First-principles data

Ti3Co3Ge2Si (space group P-6), +2% biaxial strain in the (0001) plane, other dimensions held | DFT-PBEsol | density of states within about 0.2 eV of the Fermi level: 0.864 states/eV per atom | mean in-plane stress, positive in tension: 7.644 GPa
ClPSc2 (space group #69), P = 6 GPa | DFT-r2SCAN | density of states within about 0.2 eV of the Fermi level: 0.593 states/eV per atom
VMn (space group Pm-3m) | DFT-r2SCAN | density of states within about 0.2 eV of the Fermi level: 0.264 states/eV per atom | mean Fermi velocity: 5.955 10⁵ m/s
Al2C2Cr3Ti (space group #156), +1.2% uniaxial strain parallel to [11-20] | DFT (LDA) | density of states within about 0.2 eV of the Fermi level: 0.598 states/eV per atom
NbOS, atomically thin sheet, -1.2% in-plane biaxial strain | DFT-PBEsol | density of states within about 0.2 eV of the Fermi level: 1.168 states/eV per atom | energy relative to the unstrained cell: 5.426 meV/atom | mean in-plane stress, positive in tension: -2.590 N/m
CaPbRu2O6 (space group I-42m), on the lattice of SrPbRu2O6 | DFT-PBE | density of states within about 0.2 eV of the Fermi level: 0.567 states/eV per atom | spin polarisation near the Fermi level: -41.35 % | largest spin moment on one atom: 1.241 μB
NiAl3 (space group R-3m), -1.5% biaxial strain in the (0001) plane | rev-vdW-DF2 | density of states within about 0.2 eV of the Fermi level: 0.307 states/eV per atom | mean Fermi velocity: 7.486 10⁵ m/s
CoSi (space group #225) | DFT-PBEsol | density of states within about 0.2 eV of the Fermi level: 0.735 states/eV per atom | mean Fermi velocity: 4.365 10⁵ m/s | energy relative to the P213 structure: 762.2 meV/atom
NbSe4W (space group #187) | DFT-r2SCAN | density of states within about 0.2 eV of the Fermi level: 0.438 states/eV per atom
PdPt3Si4 (space group #6), under biaxial strain of -1.2% in the (100) plane | DFT-PBEsol | density of states within about 0.2 eV of the Fermi level: 0.239 states/eV per atom | energy relative to the unstrained cell: 4.346 meV/atom | mean in-plane stress, positive in tension: -3.917 GPa
L12 NbRu3 (space group Pm-3m) | r²SCAN+rVV10 | density of states within about 0.2 eV of the Fermi level: 1.072 states/eV per atom | mean Fermi velocity: 4.961 10⁵ m/s | shear modulus (Hill average): 142.2 GPa | Young's modulus (Hill average): 367.5 GPa | elastic constant C11: 424.9 GPa | elastic constant C12: 229.6 GPa
VW (space group #65) | DFT-r2SCAN | density of states within about 0.2 eV of the Fermi level: 0.884 states/eV per atom | mean Fermi velocity: 5.004 10⁵ m/s
Ag2Cu2FP (space group #99) | PBE+rVV10L | density of states within about 0.2 eV of the Fermi level: 0.092 states/eV per atom
GaSSbTe2 (space group #160) | DFT-PBEsol | density of states within about 0.2 eV of the Fermi level: 0.528 states/eV per atom
PbSi5Sn2 (space group #35) | DFT-PBE | density of states within about 0.2 eV of the Fermi level: 0.071 states/eV per atom
L10 FePt (space group P4/mmm), at 5 GPa | WC | density of states within about 0.2 eV of the Fermi level: 0.656 states/eV per atom | mean Fermi velocity: 5.133 10⁵ m/s | spin polarisation near the Fermi level: -39.19 % | largest spin moment on one atom: 2.967 μB; vs measured: FePt (P4/mmm): ordered moment 2.8 μB (for Fe, by neutron diffraction, on a bulk sample)
GePdPtSi (space group #11) | AM05 | density of states within about 0.2 eV of the Fermi level: 0.264 states/eV per atom
D019 SnV3, P = 8 GPa | DFT-PBEsol | density of states within about 0.2 eV of the Fermi level: 1.319 states/eV per atom
Se5TaV (space group #107) | AM05 | density of states within about 0.2 eV of the Fermi level: 0.597 states/eV per atom | spin polarisation near the Fermi level: 29.89 % | largest spin moment on one atom: 0.797 μB
TaNbC2 (space group P-6m2), at 5 GPa | DFT-PBEsol | density of states within about 0.2 eV of the Fermi level: 0.433 states/eV per atom | mean Fermi velocity: 6.112 10⁵ m/s
C15 Mo2Zr, -0.8% uniaxial strain parallel to [110] | DFT (LDA) | density of states within about 0.2 eV of the Fermi level: 0.560 states/eV per atom
AuMn2Zn (space group #123) | DFT-PBE (remark: not the ground state) | density of states within about 0.2 eV of the Fermi level: 0.605 states/eV per atom | mean Fermi velocity: 4.403 10⁵ m/s | spin polarisation near the Fermi level: -42.76 % | largest spin moment on one atom: 3.581 μB
BiSb3Te6 (space group #8), under biaxial strain of +2% in the (001) plane | PBE+D3(BJ) (remark: doubtful: the k-mesh, or the interpolation on it, may be too coarse) | density of states within about 0.2 eV of the Fermi level: 0.086 states/eV per atom
GeSSe (space group #156), under uniaxial strain of +2% in the [11-20] direction, other dimensions fixed | PBE+D3(BJ) | density of states within about 0.2 eV of the Fermi level: 0.210 states/eV per atom | energy relative to the unstrained cell: 2.943 meV/atom | uniaxial stress, positive in tension: 2.261 GPa